In3Al2NAs4 (space group R3m) / DFT-PBEsol (remark: without LO-TO splitting) / maximum zone-center phonon frequency (no LO-TO splitting) 501 cm-1
YScN2 (space group P4/mmm, No. 123) / DFT-PBE / heat of formation -1.74 eV atom⁻¹
orthorhombic CaCl2 (space group Pnnm), Se substituting for Cl, 1 in 16 / DFT-PBEsol / total magnetic moment per cell 1 Bohr magnetons / largest atomic spin magnetic moment 0.507 Bohr magnetons
CrMoN2 (space group P6_3/mmc, No. 194) / SevenNet-0 (machine-learned potential) / elastic tensor component C44 38.54 GPa / ν_H 0.363
MoGeSi (space group I4mm), (110) surface, 11.5 Å film / DFT (r2SCAN) / vacuum work function 4.17 eV
MgCd2STe2 (space group I-4m2, No. 119), neutral H interstitial (H_i), 30-atom cell, from the pure elements / DFT-PBE / E_f 1.43 eV
SiGe (space group P1), neutral H interstitial, 36-atom cell / DFT-PBEsol / displacement d_max of the most displaced host atom 0.485 Å
modified spinel Mg2SiO4, neutral vacant Mg site (VMg) (site 2 of 3), 28-atom cell / hybrid DFT (HSE06) / theoretical maximum bandgap in the neighbourhood of the Fermi energy 4.728 eV / theoretical gap between the highest occupied and lowest unoccupied levels 0.358 eV / total magnetic moment per cell 2 Bohr magnetons / largest atomic spin magnetic moment 0.711 Bohr magnetons [lab value: undoped Mg2SiO4 (Pnma): optical gap 8.4 eV (optical absorption and reflectivity)]
2H-InAs(11-20) surface, 12.9 Å film / hybrid DFT (HSE06) / ionisation energy 5.34 eV [lab value: InAs (F-43m): ionisation energy 5.31 eV (photothreshold)]
Hf2Au (space group I4/mmm), (001) surface, 5.8 Å film / DFT-PBEsol / γ_surf 2.87 J/m^2
beta-Mn2V2O7 / DFT-PBE (remark: not the ground state) / modulus of rigidity (Hill average) 34.64 GPa / polycrystalline Young's modulus (Hill) 93.20 GPa / largest atomic spin magnetic moment 3.827 Bohr magnetons / ν_H 0.345 / speed of sound (longitudinal, polycrystalline) 6.150 km/s / transverse wave speed c_T in a polycrystalline solid 2.990 km/s [lab value: Mn2V2O7 (alpha, triclinic, P-1): ordered moment 5.19 μB (single crystal, for Mn, 4 K, single-crystal neutron diffraction refinement)]
Ga10SbP7As2 (space group Pm) / DFT-PBEsol / heat of formation -0.33 eV atom⁻¹